Relaxed structures from a DFT study of interstitial Pt in ZrSiO4 (I41/amd)

They can include metastable forms and reference structures, such as a clean host or a free molecule. Learned potentials proposed many of the starting structures, and made any amorphous part.

A periodic cell (O168PtSi42Zr42, charge +3, atomic moments summing to 0.9 μB), relaxed in r2SCAN with forces of up to 0.14 eV/Å left:
253
Lattice="-13.2452 0 5.988 -6.6226 -13.2452 0 3.3113 3.3113 14.9701" pbc="T T T"
O -4.532 -8.284 0.329
Si -3.313 -4.942 0.744
O -6.762 -10.341 1.096
O -6.928 -12.823 1.25
O -9.908 -12.803 1.821
O -3.31 -6.161 1.819
O -3.318 -3.728 1.825
Si -6.838 -11.449 2.227
Si -6.629 -4.944 2.257
Zr -3.373 -1.651 2.263
O -7.839 -8.29 2.677
O -5.403 -8.3 2.655
O -1.235 -1.716 2.656
O -5.43 -1.639 2.682
O -12.028 -11.597 3.308
O -7.847 -4.952 3.331
O -5.406 -4.961 3.325
O -7.862 -11.467 3.419
Si -6.613 -8.291 3.744
Zr -9.976 -11.574 3.752
Zr -9.938 -4.964 3.752
Zr -3.314 -4.945 3.752
Si -6.651 -1.656 3.751
O -9.952 -9.5 4.167
O -9.938 -7.055 4.169
O -3.323 -7.046 4.16
O -3.321 -2.858 4.168
O -10.002 -2.846 4.215
O -3.298 -0.423 4.166
O -13.223 -9.511 4.809
O -6.558 -9.541 4.79
O -13.247 -7.081 4.81
O -6.623 -7.077 4.819
O -6.622 -2.873 4.825
O -6.644 -0.436 4.825
O -0.006 -0.395 4.757
Zr -13.207 -11.589 5.221
Si -9.935 -8.279 5.239
Zr -13.252 -5.025 5.213
Zr -6.623 -4.974 5.243
Si -9.898 -1.61 5.242
Si -3.291 -1.642 5.243
Zr -6.676 -11.589 5.336
O -15.277 -11.458 5.576
O -11.151 -11.598 5.668
O -8.726 -11.596 5.697
O -11.167 -4.979 5.675
O -8.72 -4.972 5.668
O -4.533 -4.96 5.665
O -2.095 -4.957 5.66
O -17.755 -11.543 5.8
O -15.339 -8.28 6.305
O -11.151 -8.282 6.315
O -8.705 -8.302 6.299
O -4.542 -8.256 6.317
O -8.72 -1.717 6.347
O -4.513 -1.641 6.309
O -2.067 -1.642 6.305
O -11.182 -1.495 6.328
Si -16.379 -11.42 6.704
Zr -13.242 -8.3 6.739
Zr -6.622 -8.263 6.747
Si -9.939 -5.013 6.732
Si -3.312 -4.96 6.738
Zr -13.437 -1.823 6.684
Zr -6.568 -1.667 6.73
Si -9.946 -11.6 6.762
O -13.24 -10.385 7.167
O -6.628 -10.379 7.17
O -13.25 -6.217 7.156
O -6.631 -6.183 7.161
O -13.247 -3.795 7.153
O -6.621 -3.746 7.164
O -6.637 0.426 7.168
O 0.003 0.44 7.167
Pt -11.572 0.167 7.512
O -9.613 0.46 7.721
O -9.945 -10.378 7.819
O -9.931 -6.213 7.816
O -3.315 -6.18 7.809
O -9.951 -3.782 7.809
O -3.307 -3.738 7.807
O -3.317 0.426 7.82
O -16.433 -10.332 7.865
Si -13.211 -11.601 8.239
Zr -9.936 -8.303 8.234
Zr -3.317 -8.268 8.23
Zr -16.552 -8.215 8.234
Si -13.246 -5.016 8.241
Si -6.624 -4.966 8.239
Zr -3.277 -1.657 8.246
Zr -9.756 -1.821 8.315
Si -0.001 1.653 8.257
O -14.47 -8.278 8.662
O -12.029 -8.29 8.658
O -7.846 -8.28 8.655
O -5.408 -8.272 8.66
O -12.018 -1.721 8.674
O -7.772 -1.686 8.681
O -5.361 -1.652 8.656
O -1.197 -1.653 8.656
O -18.601 -11.68 8.948
O -14.43 -11.593 9.33
O -12.006 -11.6 9.314
O -14.467 -4.974 9.303
O -12.021 -4.975 9.301
O -7.852 -4.956 9.304
O -5.406 -4.969 9.309
O -1.222 1.65 9.316
O 1.217 1.66 9.319
Si -13.247 -8.286 9.732
Si -6.629 -8.277 9.731
Zr -3.309 -4.959 9.726
Si -13.283 -1.667 9.742
Si 0.02 -1.649 9.733
Zr -3.301 1.647 9.744
Zr -16.434 -11.524 9.794
Zr -9.932 -5.026 9.757
Si -6.545 -1.657 9.758
O -9.918 -0.44 10.101
O -16.574 -9.484 10.173
O -9.938 -9.51 10.157
O -9.943 -7.078 10.157
O -3.296 -7.05 10.157
O -9.876 -2.885 10.174
O -3.301 -2.871 10.158
O -3.296 -0.436 10.163
O -13.253 -9.506 10.804
O -6.63 -9.493 10.807
O -13.246 -7.061 10.799
O -6.636 -7.057 10.804
O -13.246 -2.871 10.811
O -6.588 -2.875 10.818
O -6.594 -0.428 10.808
O 0.014 -0.43 10.804
Si -16.569 -8.25 11.237
Si -9.95 -8.297 11.23
Si -3.3 -8.273 11.215
Zr -13.249 -4.979 11.232
Zr -6.617 -4.965 11.232
Si -3.302 -1.654 11.235
Si -9.921 -1.632 11.228
Zr -0.003 1.658 11.234
Zr -6.584 1.658 11.255
O -17.782 -11.595 11.581
O -11.15 -4.965 11.644
O -4.53 -4.949 11.648
O -2.086 -4.943 11.644
O -15.349 -11.576 11.656
O -8.714 -4.984 11.65
O -4.525 1.655 11.657
O -2.09 1.661 11.659
O 2.085 1.678 11.668
O -15.345 -8.264 12.296
O -11.168 -8.282 12.298
O -8.731 -8.278 12.3
O -4.532 -8.264 12.288
O -2.086 -1.653 12.308
O -11.157 -1.636 12.271
O -8.706 -1.619 12.295
O -4.524 -1.65 12.308
Si -16.592 -11.583 12.718
Zr -13.256 -8.277 12.722
Zr -6.666 -8.272 12.707
Si -9.934 -4.962 12.725
Si -3.306 -4.933 12.709
Zr -13.229 -1.675 12.736
Zr -6.614 -1.653 12.739
Zr -0.002 -1.652 12.72
Si -3.309 1.664 12.731
O -13.248 -6.183 13.142
O -13.238 -3.748 13.146
O -0.036 0.439 13.146
O -13.253 -10.369 13.151
O -6.65 -10.36 13.153
O -6.615 -6.187 13.152
O -6.631 -3.743 13.15
O -6.628 0.444 13.152
O -16.6 -10.362 13.781
O -9.95 -10.363 13.798
O -9.94 -6.179 13.796
O -3.305 -6.166 13.77
O -9.929 -3.733 13.785
O -3.306 -3.73 13.801
O -9.969 0.444 13.784
O -3.319 0.447 13.804
Zr -3.403 -8.214 14.132
Zr -9.95 -8.271 14.215
Si -13.243 -4.968 14.221
Si -6.625 -4.962 14.221
Zr -9.922 -1.647 14.22
Zr -3.31 -1.629 14.223
Si -6.643 1.66 14.226
Si -0.08 1.659 14.205
O -14.476 -8.278 14.634
O -12.032 -8.275 14.641
O -7.86 -8.277 14.643
O -5.428 -8.281 14.622
O -12.014 -1.653 14.637
O -1.221 -1.644 14.649
O -7.839 -1.642 14.654
O -5.401 -1.643 14.657
O -14.463 -4.962 15.291
O -12.025 -4.964 15.293
O -7.84 -4.965 15.297
O -5.402 -4.947 15.291
O 1.145 1.627 15.282
O -7.862 1.659 15.299
O -5.43 1.662 15.306
O -1.264 1.671 15.306
Si -13.257 -8.276 15.699
Si -6.647 -8.275 15.711
Zr -9.935 -4.96 15.71
Zr -3.32 -4.903 15.708
Si -6.622 -1.642 15.729
Zr -9.947 1.663 15.72
Zr -3.35 1.665 15.717
O -16.548 -9.495 16.142
O -9.937 -9.499 16.134
O -9.925 -7.053 16.132
O -9.93 -2.868 16.137
O -9.93 -0.422 16.147
O -3.313 -2.854 16.154
O -3.316 -0.418 16.154
O -13.26 -9.487 16.788
O -13.254 -7.06 16.782
O -6.61 -7.061 16.788
O -13.235 -2.868 16.791
O -6.619 -2.862 16.803
O -6.629 -0.426 16.813
Si -9.931 -8.275 17.191
Zr -6.626 -4.955 17.21
Zr -13.247 -4.947 17.202
Si -9.933 -1.651 17.21
Zr -6.645 1.659 17.215
O -11.158 -4.983 17.64
O -8.713 -4.968 17.633
O -8.715 1.689 17.667
O -4.563 1.654 17.658
O -15.347 -8.281 18.319
O -11.147 -8.278 18.258
O -11.149 -1.664 18.289
O -8.719 -1.657 18.294
Zr -13.213 -8.249 18.647
Si -9.933 -4.985 18.702
Si -9.942 1.681 18.722
O -13.279 -6.191 19.139
O -13.245 -3.741 19.135
O -6.583 2.936 19.177
O -9.961 0.434 19.785
O -9.956 2.877 19.837
Si -13.252 -4.958 20.204
O -12.021 -1.637 20.637

A periodic cell (O64PtSi16Zr16, charge +4), relaxed in r2SCAN with forces of up to 0.31 eV/Å left:
97
Lattice="6.6226 -6.6226 5.988 6.6226 6.6226 5.988 -6.6226 -6.6226 5.988" pbc="T T T"
Pt 1.608 0.159 1.512
O -1.236 -1.734 2.656
O 1.248 -1.465 2.694
Si -0.051 -1.647 3.746
Zr 3.447 1.701 3.803
O 3.329 -0.44 4.141
O 3.311 -2.886 4.191
O 0.073 -2.905 4.749
O -0.03 -0.465 4.86
Zr 0.039 -4.978 5.195
Si 3.3 -1.639 5.251
O -2.079 -4.892 5.546
O 2.06 1.642 5.583
O 2.072 -4.972 5.684
O 4.486 -4.984 5.666
O 4.522 1.701 5.666
O -4.599 -5.077 6.092
O 2.077 -1.655 6.311
O 4.522 -1.631 6.305
Zr 6.363 4.86 6.606
Zr 6.615 -1.569 6.704
Si 3.261 1.659 6.696
Si 3.287 -4.98 6.769
Si -3.082 -4.851 6.758
Zr 0.001 -1.694 6.757
O 6.337 -6.288 7.099
O -0.015 -3.763 7.128
O 6.615 0.485 7.103
O -0.035 -6.176 7.172
O 6.476 -3.656 7.232
O 6.692 2.898 7.17
O -3.008 -6.202 7.776
O 3.257 -6.216 7.811
O 3.358 -3.765 7.846
O 3.259 0.443 7.771
O 3.263 2.872 7.779
O -3.115 -3.721 7.866
Si 0.03 -4.947 8.234
Zr 3.291 -1.658 8.213
Si 6.647 1.656 8.213
Zr -3.148 -8.44 8.339
Zr 3.284 -8.278 8.258
O -1.229 -1.652 8.637
O 5.37 -1.54 8.623
O 7.848 -1.48 8.577
O -1.17 -8.332 8.726
O 1.228 -8.268 8.687
Si 6.525 -4.295 8.682
O 1.22 -1.68 8.655
O 7.96 -5.106 8.934
O -1.174 -4.968 9.329
O 1.239 -4.944 9.302
O 5.421 1.626 9.264
O 7.841 1.582 9.315
O 5.386 -5.147 9.403
Si 6.632 -1.624 9.619
Zr 3.354 1.657 9.606
Si -0.013 -1.64 9.699
Si 0.056 -8.299 9.797
Zr 3.294 -4.989 9.76
Zr 9.918 1.614 9.757
O 6.722 -3.241 10.06
O 9.82 -2.876 10.125
O 3.26 -9.546 10.168
O 3.32 -7.084 10.157
O 3.276 -2.855 10.199
O 3.329 -0.384 10.18
O 9.89 -0.44 10.167
O 0.017 -7.045 10.803
O -0.058 -2.872 10.775
O -0.043 -0.427 10.772
O 0.041 -9.507 10.864
O 6.588 -0.641 10.883
Si 3.315 -8.306 11.225
Zr 0.03 -4.967 11.217
Si 9.8 -1.672 11.204
Si 3.339 -1.613 11.228
Zr -0.135 -11.575 11.266
Zr 6.54 -5.117 11.395
O 2.09 -4.99 11.651
O 4.522 -4.926 11.715
O 2.108 -8.311 12.307
O 4.553 -8.303 12.274
O 4.528 -1.753 12.335
O 8.602 -1.721 12.285
O 11.016 -1.705 12.281
O 2.039 -1.47 12.306
Si 3.28 -4.976 12.746
Zr 6.621 -1.592 12.848
O 6.644 -3.738 13.131
O 6.635 -6.185 13.23
O 3.343 -6.178 13.817
O 3.215 -3.758 13.821
Zr 3.324 -8.234 14.196
Si 6.645 -4.929 14.28
O 5.39 -4.888 15.313
O 7.843 -4.937 15.391

A periodic cell (O64PtSi16Zr16, charge +4), relaxed in HSE06 with forces of up to 0.20 eV/Å left:
97
Lattice="6.6226 -6.6226 5.988 6.6226 6.6226 5.988 -6.6226 -6.6226 5.988" pbc="T T T"
Pt 1.649 0.115 1.492
O -1.208 -1.746 2.638
O 1.264 -1.483 2.671
Si -0.038 -1.613 3.751
Zr 3.437 1.689 3.799
O 3.347 -0.46 4.122
O 3.346 -2.898 4.19
O 0.076 -2.853 4.772
O -0.046 -0.384 4.797
Zr 0.03 -4.967 5.202
Si 3.312 -1.644 5.249
O -2.097 -4.862 5.529
O 4.476 -5.012 5.641
O 2.082 1.632 5.558
O 2.071 -4.989 5.669
O 4.527 1.674 5.651
O -4.604 -5.119 6.099
O 2.088 -1.644 6.306
O 4.526 -1.637 6.317
Zr 6.388 4.775 6.622
Si -3.089 -4.857 6.744
Zr -0.001 -1.665 6.742
Zr 6.611 -1.647 6.744
Si 3.266 1.65 6.684
Si 3.277 -4.975 6.752
O -0.052 -6.185 7.131
O -0.016 -3.758 7.137
O 6.411 -3.758 7.082
O 6.631 0.418 7.133
O 6.678 2.835 7.13
O 6.322 -6.24 7.227
O -3.027 -6.24 7.735
O 3.346 -6.185 7.831
O 3.31 -3.758 7.823
O 3.278 0.445 7.77
O 3.261 2.866 7.763
O -3.117 -3.758 7.878
Zr 3.278 -8.269 8.248
Si 0.017 -4.975 8.209
Si 6.382 -4.856 8.218
Zr 3.296 -1.667 8.218
Si 6.646 1.616 8.21
Zr -3.095 -8.471 8.337
O 1.244 -8.25 8.641
O 7.813 -1.71 8.633
O -1.232 -1.637 8.643
O -1.143 -8.333 8.672
O 5.379 -1.687 8.668
O 1.206 -1.644 8.655
O 7.898 -5.119 8.863
O 5.416 1.659 9.247
O -1.183 -5.011 9.32
O 1.223 -4.989 9.293
O 7.837 1.627 9.307
O 5.39 -4.861 9.433
Zr 3.372 1.66 9.586
Si 0.077 -8.294 9.747
Si 6.608 -1.684 9.727
Si -0.019 -1.644 9.713
Zr 9.892 1.596 9.75
Zr 3.265 -4.966 9.758
O 3.246 -9.534 10.146
O 9.864 -2.894 10.149
O 9.893 -0.461 10.137
O 3.325 -7.081 10.151
O 3.217 -2.852 10.19
O 3.339 -0.384 10.165
O 0.052 -9.516 10.801
O 0.023 -7.084 10.812
O -0.052 -2.899 10.771
O 6.671 -2.912 10.803
O -0.053 -0.459 10.839
O 6.591 -0.459 10.798
Zr -0.143 -11.557 11.162
Si 3.308 -8.306 11.222
Zr 0.024 -5.026 11.2
Si 9.839 -1.671 11.202
Si 3.332 -1.613 11.211
Zr 6.543 -4.962 11.363
O 2.079 -4.997 11.641
O 4.5 -4.965 11.702
O 2.103 -8.332 12.316
O 4.537 -8.309 12.282
O 4.502 -1.745 12.324
O 11.059 -1.71 12.277
O 8.673 -1.627 12.308
O 2.029 -1.484 12.29
Si 3.27 -5.006 12.739
Zr 6.639 -1.647 12.699
O 6.638 -6.178 13.179
O 6.655 -3.756 13.186
O 3.285 -6.205 13.816
O 3.237 -3.788 13.819
Zr 3.304 -8.269 14.206
Si 6.65 -4.972 14.265
O 5.389 -4.948 15.297
O 7.834 -4.989 15.391

A periodic cell (O64PtSi16Zr16, charge +3, net moment 1 μB), relaxed in HSE06 with forces of up to 0.18 eV/Å left:
97
Lattice="6.6226 -6.6226 5.988 6.6226 6.6226 5.988 -6.6226 -6.6226 5.988" pbc="T T T"
Pt 1.671 0.168 1.525
O -1.224 -1.735 2.664
O 1.23 -1.694 2.686
Si -0.028 -1.664 3.764
Zr 3.428 1.699 3.799
O 3.323 -0.45 4.121
O 3.363 -2.885 4.198
O 0.022 -2.867 4.836
O -0.013 -0.403 4.782
Zr 0.041 -4.972 5.222
Si 3.313 -1.633 5.253
O -2.032 -4.843 5.57
O 2.085 1.644 5.585
O 2.098 -4.972 5.676
O 4.508 -4.987 5.656
O 4.521 1.669 5.666
O -4.505 -4.95 5.815
O 2.089 -1.642 6.314
O 4.528 -1.613 6.324
Si -3.127 -4.818 6.705
Zr 6.618 -1.637 6.742
Si 3.27 1.658 6.715
Zr 6.443 4.8 6.685
Si 3.305 -4.96 6.76
Zr 0 -1.67 6.759
O 6.475 -3.746 7.094
O 6.641 2.828 7.142
O -0.022 -6.186 7.152
O 6.335 -6.219 7.247
O 0.008 -3.752 7.171
O 6.634 0.419 7.153
O -3.012 -6.179 7.728
O 3.347 -6.172 7.839
O 3.322 -3.743 7.833
O 3.274 0.452 7.799
O 3.267 2.876 7.792
O -3.176 -3.732 7.869
Si 0.021 -4.973 8.229
Si 6.405 -4.849 8.229
Zr 3.302 -1.644 8.233
Si 6.632 1.618 8.235
Zr -3.146 -8.441 8.323
Zr 3.285 -8.266 8.259
O 7.826 -1.691 8.645
O -1.163 -8.311 8.673
O 1.237 -8.255 8.653
O 5.391 -1.69 8.673
O -1.223 -1.639 8.671
O 1.215 -1.633 8.671
O 7.891 -5.083 8.94
O -1.184 -4.985 9.335
O 1.222 -4.984 9.318
O 5.406 1.648 9.274
O 7.84 1.644 9.317
O 5.386 -4.846 9.427
Si 0.055 -8.28 9.747
Si 6.619 -1.683 9.736
Si -0.005 -1.639 9.739
Zr 3.341 1.677 9.664
Zr 3.267 -4.952 9.77
Zr 9.911 1.616 9.761
O 3.275 -9.497 10.155
O 3.32 -7.054 10.164
O 9.89 -2.883 10.165
O 3.225 -2.844 10.201
O 3.357 -0.386 10.175
O 9.909 -0.448 10.16
O 0.031 -9.502 10.802
O 0.016 -7.068 10.814
O -0.025 -2.885 10.804
O 6.682 -2.915 10.803
O 6.603 -0.464 10.813
O -0.026 -0.448 10.858
Zr -0.082 -11.553 11.162
Si 3.311 -8.276 11.235
Zr 0.018 -5.009 11.224
Si 9.871 -1.661 11.225
Si 3.336 -1.607 11.229
Zr 6.562 -4.976 11.343
O 2.081 -4.976 11.666
O 4.509 -4.969 11.701
O 2.101 -8.298 12.32
O 4.534 -8.28 12.305
O 4.517 -1.737 12.329
O 11.091 -1.695 12.299
O 8.689 -1.63 12.319
O 2.062 -1.466 12.324
Si 3.285 -4.997 12.748
Zr 6.642 -1.652 12.715
O 6.624 -6.183 13.165
O 6.637 -3.756 13.173
O 3.292 -6.194 13.829
O 3.271 -3.779 13.827
Zr 3.312 -8.254 14.225
Si 6.633 -4.973 14.247
O 5.396 -4.956 15.304
O 7.828 -4.981 15.351

A periodic cell (O64PtSi16Zr16, charge +2), relaxed in HSE06 with forces of up to 0.13 eV/Å left:
97
Lattice="6.6226 -6.6226 5.988 6.6226 6.6226 5.988 -6.6226 -6.6226 5.988" pbc="T T T"
O -1.218 -1.74 2.644
O 1.219 -1.422 2.606
Si -0.029 -1.597 3.729
Zr 3.329 1.679 3.821
O 3.293 -2.885 4.147
O 3.306 -0.451 4.109
O 0.095 -2.842 4.752
O -0.051 -0.394 4.802
Zr 0.038 -4.948 5.2
Si 3.299 -1.648 5.22
O 2.082 -4.997 5.645
O 4.484 -4.971 5.627
O -2.07 -4.848 5.561
O 2.104 1.623 5.665
O 4.528 1.64 5.659
O -4.565 -5.051 5.952
O 4.521 -1.662 6.288
O 2.089 -1.637 6.301
Zr 6.506 4.81 6.645
Si 3.284 -4.99 6.734
Si -3.113 -4.853 6.743
Zr 6.613 -1.651 6.736
Zr -0.002 -1.639 6.727
Si 3.312 1.629 6.74
O -0.042 -6.171 7.134
O -0.019 -3.742 7.135
O 6.547 -3.743 7.132
O 6.63 0.414 7.134
O 6.626 2.828 7.133
O 6.286 -6.166 7.209
Pt -5.019 -6.415 7.369
O -3.056 -6.218 7.706
O 3.313 -6.205 7.807
O 3.286 -3.768 7.786
O 3.324 0.419 7.823
O 3.305 2.845 7.812
O -3.211 -3.748 7.878
Zr -3.191 -8.442 8.235
Zr 3.288 -8.298 8.243
Si -0.015 -4.96 8.215
Zr 3.304 -1.692 8.218
Si 6.629 1.615 8.212
Si 6.527 -4.845 8.304
O 1.223 -8.268 8.645
O -1.227 -1.623 8.639
O 5.395 -1.647 8.645
O -1.192 -8.318 8.657
O 1.212 -1.666 8.653
O 7.826 -1.676 8.658
O -1.225 -4.988 9.309
O 1.199 -4.978 9.292
O 5.411 1.637 9.271
O 7.844 1.645 9.283
O 5.338 -4.897 9.366
O 7.758 -4.79 9.396
Si 0.028 -8.296 9.729
Zr 3.28 -4.995 9.734
Si -0.014 -1.652 9.711
Si 6.605 -1.641 9.732
Zr 3.346 1.613 9.659
Zr 9.914 1.612 9.723
O 3.317 -7.108 10.141
O 3.341 -2.901 10.089
O 3.238 -9.557 10.164
O 9.912 -2.883 10.166
O 9.918 -0.452 10.153
O 3.277 -0.449 10.218
O 0.015 -9.516 10.795
O 0.004 -7.083 10.798
O -0.075 -2.902 10.762
O 6.587 -2.832 10.841
O -0.011 -0.465 10.836
O 6.61 -0.411 10.792
Zr -0.117 -11.562 11.189
Si 3.3 -8.321 11.223
Zr 0.008 -5.014 11.193
Si 3.308 -1.74 11.215
Si 9.888 -1.665 11.225
Zr 6.597 -4.925 11.273
O 2.082 -5 11.639
O 4.514 -4.985 11.666
O 2.094 -8.316 12.315
O 4.53 -8.33 12.282
O 2.094 -1.959 12.271
O 4.522 -1.727 12.306
O 8.691 -1.65 12.307
O 11.102 -1.699 12.297
Si 3.296 -5.018 12.716
Zr 6.624 -1.643 12.709
O 6.647 -6.181 13.164
O 6.653 -3.75 13.174
O 3.293 -6.222 13.797
O 3.32 -3.825 13.828
Zr 3.303 -8.27 14.225
Si 6.652 -4.973 14.242
O 5.409 -4.971 15.301
O 7.841 -4.989 15.366

A periodic cell (O64PtSi16Zr16, charge +1, net moment 1 μB), relaxed in HSE06 with forces of up to 0.15 eV/Å left:
97
Lattice="6.6226 -6.6226 5.988 6.6226 6.6226 5.988 -6.6226 -6.6226 5.988" pbc="T T T"
O -1.23 -1.73 2.657
O 1.208 -1.703 2.654
Si -0.026 -1.668 3.741
Zr 3.321 1.678 3.796
O 3.282 -0.451 4.11
O 3.316 -2.883 4.157
O 0.018 -2.873 4.818
O -0.015 -0.428 4.783
Zr 0.036 -4.967 5.217
Si 3.298 -1.647 5.222
O 4.495 -4.951 5.62
O -2.032 -4.865 5.592
O 2.092 -4.987 5.652
O -4.468 -4.884 5.688
O 2.1 1.624 5.672
O 4.519 1.631 5.656
O 2.087 -1.65 6.303
O 4.52 -1.644 6.292
Si 3.303 -4.979 6.731
Si -3.167 -4.844 6.704
Zr -0.006 -1.658 6.731
Zr 6.613 -1.663 6.732
Si 3.309 1.631 6.746
Zr 6.523 4.825 6.681
O -0.02 -6.183 7.148
O 6.579 -3.748 7.132
O 6.634 0.404 7.145
O 6.596 2.813 7.127
O 6.219 -6.17 7.185
O -0.003 -3.749 7.162
Pt -5.05 -6.387 7.37
O -3.056 -6.17 7.721
O 3.312 -6.196 7.803
O 3.303 -3.76 7.791
O 3.318 0.421 7.828
O 3.303 2.851 7.814
O -3.25 -3.732 7.852
Zr -3.24 -8.41 8.235
Zr 3.292 -8.292 8.239
Si -0.009 -4.971 8.228
Zr 3.304 -1.676 8.223
Si 6.621 1.612 8.221
Si 6.565 -4.881 8.288
O 1.217 -8.28 8.65
O 5.398 -1.659 8.646
O -1.227 -1.637 8.648
O -1.207 -8.31 8.656
O 1.213 -1.669 8.657
O 7.829 -1.68 8.662
O -1.22 -4.982 9.318
O 1.206 -4.985 9.305
O 5.408 1.629 9.284
O 7.843 1.654 9.287
O 5.365 -4.913 9.358
O 7.766 -4.759 9.426
Si 0.012 -8.298 9.727
Zr 3.294 -4.984 9.729
Si -0.011 -1.66 9.72
Si 6.607 -1.654 9.734
Zr 3.326 1.64 9.7
Zr 9.922 1.626 9.73
O 3.285 -9.507 10.139
O 3.307 -7.077 10.145
O 3.341 -2.895 10.102
O 9.922 -2.882 10.163
O 3.287 -0.451 10.203
O 9.919 -0.45 10.157
O -0.002 -9.516 10.794
O -0.001 -7.084 10.798
O -0.061 -2.902 10.776
O 6.574 -2.839 10.846
O -0.005 -0.467 10.83
O 6.615 -0.425 10.794
Zr -0.072 -11.578 11.196
Si 3.301 -8.294 11.222
Zr 0.002 -5.01 11.204
Si 3.313 -1.722 11.217
Si 9.894 -1.667 11.228
Zr 6.602 -4.944 11.261
O 2.081 -4.982 11.649
O 4.512 -4.988 11.658
O 2.089 -8.3 12.305
O 4.523 -8.3 12.292
O 2.096 -1.914 12.276
O 4.519 -1.705 12.31
O 8.689 -1.656 12.304
O 11.106 -1.702 12.301
Si 3.299 -5.006 12.719
Zr 6.616 -1.653 12.716
O 6.627 -6.196 13.148
O 6.63 -3.758 13.164
O 3.29 -6.213 13.799
O 3.337 -3.812 13.826
Zr 3.302 -8.269 14.226
Si 6.633 -4.985 14.226
O 5.408 -4.988 15.301
O 7.832 -4.995 15.323

A periodic cell (O64PtSi16Zr16), relaxed in HSE06 with forces of up to 0.13 eV/Å left:
97
Lattice="6.6226 -6.6226 5.988 6.6226 6.6226 5.988 -6.6226 -6.6226 5.988" pbc="T T T"
Pt 1.652 0.281 1.494
O -1.204 -1.663 2.648
O 1.212 -1.909 2.687
Si -0.003 -1.688 3.742
Zr 3.308 1.682 3.767
O 3.276 -0.444 4.134
O 3.354 -2.877 4.181
O 0.043 -0.425 4.764
O -0.045 -2.865 4.857
Zr 0.001 -4.952 5.244
Si 3.31 -1.64 5.239
O -4.452 -4.615 5.485
O -2.078 -4.921 5.627
O 4.52 -4.948 5.635
O 4.518 1.634 5.646
O 2.095 -4.957 5.659
O 2.096 1.634 5.684
O 2.094 -1.654 6.312
O 4.529 -1.616 6.31
Si 3.318 -4.951 6.728
Si -3.316 -4.852 6.669
Zr -0.002 -1.643 6.731
Zr 6.625 -1.645 6.73
Si 3.316 1.647 6.741
Zr 6.577 4.861 6.71
O 6.593 -3.718 7.14
O 6.566 2.822 7.122
O -0.004 -6.167 7.163
O 6.317 -6.15 7.184
O -0.008 -3.733 7.173
O 6.646 0.421 7.159
O -3.012 -6.151 7.782
O 3.316 -6.166 7.805
O -3.282 -3.718 7.829
O 3.32 -3.733 7.796
O 3.329 0.44 7.824
O 3.323 2.878 7.798
Zr 3.319 -8.257 8.231
Si -0.006 -4.952 8.24
Zr 3.312 -1.643 8.236
Si 6.631 1.635 8.233
Zr -3.265 -8.385 8.257
Si 6.629 -4.853 8.299
O -1.199 -8.285 8.656
O 1.23 -8.271 8.656
O 1.217 -1.655 8.656
O 7.837 -1.661 8.67
O -1.217 -1.617 8.658
O 5.407 -1.629 8.655
O 1.217 -4.957 9.308
O -1.209 -4.949 9.333
O 5.391 -4.921 9.342
O 5.423 1.652 9.305
O 7.851 1.676 9.299
O 7.764 -4.614 9.484
Si 0.016 -8.277 9.727
Zr 3.31 -4.952 9.725
Si 0.001 -1.641 9.73
Si 6.614 -1.63 9.743
Zr 9.937 1.642 9.742
Zr 3.327 1.701 9.704
O 3.388 -9.425 10.089
O 3.357 -2.864 10.111
O 3.304 -7.023 10.154
O 9.954 -2.868 10.161
O 3.269 -0.425 10.204
O 9.925 -0.438 10.157
O -0.02 -9.492 10.794
O 0.01 -7.06 10.799
O -0.042 -2.878 10.788
O 0.035 -0.444 10.834
O 6.631 -0.401 10.803
O 6.546 -2.802 10.867
Zr 0.003 -11.564 11.201
Si 3.321 -8.253 11.214
Zr 0 -4.983 11.212
Si 3.315 -1.687 11.225
Si 9.918 -1.654 11.229
Zr 6.607 -4.923 11.254
O 4.512 -4.971 11.651
O 2.083 -4.946 11.658
O 2.097 -8.283 12.286
O 4.528 -8.252 12.3
O 2.1 -1.907 12.282
O 4.516 -1.663 12.32
O 11.132 -1.663 12.301
O 8.705 -1.648 12.3
Si 3.304 -4.987 12.724
Zr 6.615 -1.634 12.728
O 6.607 -6.184 13.133
O 6.612 -3.745 13.158
O 3.288 -6.202 13.797
O 3.368 -3.8 13.833
Zr 3.311 -8.267 14.223
Si 6.619 -4.976 14.215
O 5.416 -4.988 15.31
O 7.839 -4.99 15.272
